Simulation summary

CAsOF7 [P1] was studied in r2SCAN+rVV10, where its density equals 3.12 g/cm³ and its cohesive energy equals 4.03 eV/atom.
In3AlO6 [R-3] (carriers: electrons) was studied in full matrix elements in PBEsol, on HSE06's bands, where its electron mobility from full matrix elements equals 390 cm²/(V s).
Within anisotropic Eliashberg theory in r2SCAN, rhombohedral phosphorus is found to have a superconducting temperature by anisotropic Eliashberg theory in r2SCAN, with any correction for spin-orbit coupling of 1.3 K.
Within r²SCAN, titanium(III) oxyfluoride [Pmn2_1] is found to have a volume of 12 Å³ per atom.
K8Ag4InAl3As8 [P222] was studied in r2SCAN+rVV10, where its shear modulus equals 18 GPa and its Young's modulus equals 45 GPa.
Within r2SCAN+rVV10, sulvanite-type copper tantalum telluride is found to have a density of 7.13 g/cm³, an energy above competing phases of -70 meV/atom and a cohesive energy of 4.14 eV/atom.
the lead metaniobate (0001) surface [P-3] was studied in r²SCAN (remark: may be polar), where its surface energy equals 1.3 J/m².
V2SiO4 [Fd-3m] was studied in r2SCAN+U, where its volume equals 10 Å³ per atom.
orthorhombic lanthanum yttrium oxide was studied in r²SCAN, where its density equals 6.00 g/cm³, its energy above competing phases equals 16 meV/atom and its cohesive energy equals 7.08 eV/atom.
rhombohedral boron monosulfide was studied in HSE06+D3, where its formation energy equals -0.5 eV per atom.
Measurements on Y2W3O12 (Pbcn) find a density of 4.4 g/cm³. yttrium tungstate [C2/c] was studied in r2SCAN0, where its computed least direct gap equals 6.98 eV, its density equals 5.50 g/cm³ and its energy above competing phases equals 49 meV/atom.
As measured, BiAsO4 (P21/c) has a volume of 13.35 Å³/atom (diffraction). Within r²SCAN, bismuth(III) arsenate [I4_1/amd] is found to have a volume of 14 Å³ per atom.
MgSb2 [I4_122] was studied in r2SCAN+rVV10, where its bulk modulus equals 35 GPa.
Within r2SCAN+U, Pb4Fe2Cr3Sb3O16 [Cm] is found to have a formation energy of -1.6 eV per atom.
Experiment gives SbO2 (C2/c) a volume of 12.66 Å³/atom (diffraction). clinocervantite (antimony(III,V) oxide) was studied in r2SCAN+rVV10, where its volume equals 13 Å³ per atom.
Ti4TaN5 [I4/m] was studied in r²SCAN, where its resistivity at 300 K of a square wire 8 nm wide in r2SCAN equals 24.3 μΩ cm.
Within r2SCAN+rVV10, CaAl3(NO2)F12 [Cmcm] is found to have a magnetic moment of 0.0 μB per atom.
Within GGA-PBEsol, LiZrSe2 [I41/amd] is found to have a bulk modulus of 76 GPa.
Within r2SCAN+rVV10, Cu3VTeS3 [R3m] is found to have a bulk modulus of 48 GPa.
CePd6O8 [Pm-3] was studied in r²SCAN, where its density equals 7.93 g/cm³, its energy above competing phases equals 37 meV/atom and its cohesive energy equals 4.60 eV/atom.
TiSnO3 [P-31c] was studied in r²SCAN, where its formation energy equals -2.5 eV per atom.
Within r²SCAN, the VFe3 (1 0 0) surface [Fm-3m] is found to have a surface energy of 2.8 J/m².
the Na4MgN (0 0 1) surface [P4/nmm] was studied in r²SCAN, where its surface energy equals 0.2 J/m².
V2W2O11 [Pnma] (no spin) was studied in r2SCAN+U, where its formation energy equals -2.2 eV per atom.